Calculations on tetragonal AlGaTe5 in I-4, #82 with DFT (PBEsol) (remark: without LO-TO splitting) yield a highest phonon wavenumber at q = 0 (without LO–TO splitting) of 314 1/cm. Calculations on tetragonal ScPt5P in P4/mmm, #123 with hybrid DFT (HSE06) (remark: without LO-TO splitting) yield a highest phonon wavenumber at q = 0 (without LO–TO splitting) of 353 1/cm. Calculations on orthorhombic IrAsTe in Pmn21, #31 (-2% biaxial strain in the (100) plane) with DFT (r2SCAN) (remark: without LO-TO splitting) yield a highest phonon wavenumber at q = 0 (without LO–TO splitting) of 283 1/cm. With DFT-LDA, we obtain for CsO4Br in F-43m (on the lattice of CsO4Cl) (remark: without LO-TO splitting) a highest phonon wavenumber at q = 0 (without LO–TO splitting) of 851 1/cm. Experiment gives unstrained YTaO4 (C2/c) a highest zone-centre phonon of 825 cm⁻¹ (powder, Raman at room temperature). With DFT (r2SCAN), we obtain for M-yttrium orthotantalate in C2/c, #15 (+3% uniaxial strain along [100], other dimensions held) (remark: without LO-TO splitting) a highest phonon wavenumber at q = 0 (without LO–TO splitting) of 805 1/cm. Calculations on orthorhombic Zr3Sn in Cmcm, #63 with hybrid DFT (HSE06) (remark: without LO-TO splitting) yield a highest phonon wavenumber at q = 0 (without LO–TO splitting) of 209 1/cm. Measurements on unstrained CN (Pbca) find a highest zone-centre phonon of 2340 cm⁻¹ (20 K, Raman spectroscopy). With optB88-vdW, we obtain for orthorhombic CN in Pnnm, #58 (+0.5% uniaxial strain along [010]) (remark: without LO-TO splitting) a highest phonon wavenumber at q = 0 (without LO–TO splitting) of 1302 1/cm. Calculations on rhombohedral Cd3ZnSeTe3 in R3m, #160 with SevenNet-0 (machine-learned potential) (remark: without LO-TO splitting) yield a highest phonon wavenumber at q = 0 (without LO–TO splitting) of 187 1/cm. Calculations on rhombohedral LaPtCuGa in R3m, #160 with DFT (PBEsol) (remark: without LO-TO splitting) yield a highest phonon wavenumber at q = 0 (without LO–TO splitting) of 214 1/cm. Calculations on rhombohedral ScAs3Se6 in R3m, #160 (on the lattice of ScSb3Se6) with rVV10 (remark: without LO-TO splitting) yield a highest phonon wavenumber at q = 0 (without LO–TO splitting) of 240 1/cm. Measurements on unstrained Te (P3221) find a highest zone-centre phonon of 141 cm⁻¹ (Raman at room temperature). Calculations on trigonal Te (tellurium) in P3121, #152 (-1% uniaxial strain along [0001]) with DFT (PBEsol) (remark: doubtful: it relaxed to a cell whose proportions differ from the given one's by over 8%; without LO-TO splitting) yield a highest phonon wavenumber at q = 0 (without LO–TO splitting) of 127 1/cm. With DFT (PBEsol), we obtain for monoclinic Cs4Ca2Te3S in Cm, #8 (+3% shear strain between [001] and [010]) (remark: without LO-TO splitting) a highest phonon wavenumber at q = 0 (without LO–TO splitting) of 278 1/cm. With DFT (PBEsol), we obtain for trigonal Sc2Zr3N4 in P-3m1, #164 (remark: without LO-TO splitting) a highest phonon wavenumber at q = 0 (without LO–TO splitting) of 562 1/cm. When CIN (R3m) at ambient pressure is measured, the highest zone-centre phonon is 2172 cm⁻¹ (78 K, Raman). With HSE06+D3, we obtain for CIN in R3m (at 1 GPa) (remark: without LO-TO splitting) a highest phonon wavenumber at q = 0 (without LO–TO splitting) of 2310 1/cm. Calculations on orthorhombic AgTlTe in Pnma, #62 with DFT (r2SCAN) (remark: without LO-TO splitting) yield a highest phonon wavenumber at q = 0 (without LO–TO splitting) of 127 1/cm. With HSE06+D3(BJ), we obtain for orthorhombic AsF3 (trifluoroarsine) in Pna21, #33 (remark: without LO-TO splitting) a highest phonon wavenumber at q = 0 (without LO–TO splitting) of 725 1/cm. With DFT (PBEsol), we obtain for cubic In3BN4 in P-43m, #215 (remark: without LO-TO splitting) a highest phonon wavenumber at q = 0 (without LO–TO splitting) of 685 1/cm. Calculations on Zr3Ga in P63/mmc with hybrid DFT (HSE06) (remark: without LO-TO splitting) yield a highest phonon wavenumber at q = 0 (without LO–TO splitting) of 234 1/cm. With optB88-vdW, we obtain for orthorhombic Ba2PbF6 in Immm, #71 (-0.8% biaxial strain in the (010) plane) (remark: without LO-TO splitting) a highest phonon wavenumber at q = 0 (without LO–TO splitting) of 320 1/cm. Calculations on Pb3Si in Pmma with DFT (PBEsol) (remark: without LO-TO splitting) yield a highest phonon wavenumber at q = 0 (without LO–TO splitting) of 269 1/cm. With PET-OMat-S (machine-learned potential), we obtain for hexagonal Ni2Co3Pd in P-6m2, #187 (remark: without LO-TO splitting) a highest phonon wavenumber at q = 0 (without LO–TO splitting) of 282 1/cm. With PET-OMat-S (machine-learned potential), we obtain for hexagonal YCdGa in P63mc, #186 (at 4 GPa) (remark: without LO-TO splitting) a highest phonon wavenumber at q = 0 (without LO–TO splitting) of 204 1/cm. Calculations on orthorhombic Ga2AlNP2 in Imm2, #44 (at 4 GPa) with DFT (r2SCAN) (remark: without LO-TO splitting) yield a highest phonon wavenumber at q = 0 (without LO–TO splitting) of 564 1/cm. Calculations on tetragonal Hf2MoIn in P4/mmm, #123 (at 2 GPa) with PET-OMat-S (machine-learned potential) (remark: without LO-TO splitting) yield a highest phonon wavenumber at q = 0 (without LO–TO splitting) of 192 1/cm. Calculations on orthorhombic Cs2PtI2Br2 in Pmm2, #25 with DFT (r2SCAN) (remark: without LO-TO splitting) yield a highest phonon wavenumber at q = 0 (without LO–TO splitting) of 200 1/cm. Calculations on rhombohedral Na2BrI in R-3m, #166 with BEEF-vdW (remark: doubtful: the result may have an error that comes from the set-up or the analysis; without LO-TO splitting) yield a highest phonon wavenumber at q = 0 (without LO–TO splitting) of 203 1/cm. With DFT (PBEsol), we obtain for rhombohedral Ti6CN5 in R32, #155 (remark: without LO-TO splitting) a highest phonon wavenumber at q = 0 (without LO–TO splitting) of 654 1/cm. With DFT (PBEsol), we obtain for hexagonal NiZn2Al6 in P-62m, #189 (remark: without LO-TO splitting) a highest phonon wavenumber at q = 0 (without LO–TO splitting) of 322 1/cm. With r²SCAN+D3(BJ), we obtain for trigonal W4S3Se5 in P3m1, #156 (-1.2% biaxial strain in the (0001) plane) (remark: without LO-TO splitting) a highest phonon wavenumber at q = 0 (without LO–TO splitting) of 427 1/cm. With PET-OMAD-S (machine-learned potential), we obtain for tetragonal CaSiAs2 in I-42d, #122 (remark: without LO-TO splitting) a highest phonon wavenumber at q = 0 (without LO–TO splitting) of 412 1/cm. With MACE-MPA-0+D3(BJ) (machine-learned potential), we obtain for monoclinic PbCdBr2I2 in C2/m, #12 (remark: without LO-TO splitting) a highest phonon wavenumber at q = 0 (without LO–TO splitting) of 129 1/cm. With PET-MAD-S 1.6 (machine-learned potential), we obtain for rhombohedral InAl4NAs4 in R3m, #160 (on the lattice of InGa4NAs4) (remark: without LO-TO splitting) a highest phonon wavenumber at q = 0 (without LO–TO splitting) of 699 1/cm.